Calculated properties

1. Fe3Pt5 intermetallic (Ibam): r2SCAN formation enthalpy -0.30 eV/atom
2. alpha-BaZn2As2: r2SCAN shear modulus μ 35 GPa, modulus of elasticity 87 GPa
3. Cu(IO3)2 (P21): r2SCAN+U formation enthalpy -0.49 eV/atom; vs experimental value: Cu(IO3)2 (phase not stated): formation enthalpy = -389.5 kJ/mol (298 K)
4. Sb2O5 (C2/c): AFQMC on cohesion (with the RPA's size correction) AFQMC cohesive energy 4.13 eV/atom, relative correlation contribution to the cohesive energy 58 %; vs experimental value: cohesive energy = 4.2 eV per atom
5. scandium copper silicide Sc2CuSi2 (C2/m), (31-1) slab: r2SCAN work function 3.99 eV
6. Ni2Pd13 (P-1): r2SCAN V/N 14.5 A^3/atom
7. inverse perovskite Ti3InN (310) surface: r2SCAN work function 3.73 eV
8. CsSbSe2 (P21/c): HSE06 calculated minimum direct band gap 2.12 eV
9. Mn2Ga3 intermetallic (P4/m), (210) slab: r2SCAN work function 4.53 eV
10. Li6RhIn intermetallic (R3m), spin-unpolarized: r2SCAN V/N 16.0 A^3/atom
11. RbGaSn (P63/mmc): the RPA on a second structure type (on r2SCAN's orbitals) relative total energy of the half-Heusler polymorph in the random-phase approximation 308 meV/atom, absolute value of the energy difference ΔE with respect to the half-Heusler (C1_b) polymorph in the random-phase approximation 308 meV/atom
12. hafnium selenide HfSe3 (P21/m): HSE06 calculated E_g 0.57 eV; vs experimental value: band gap = 1.02 eV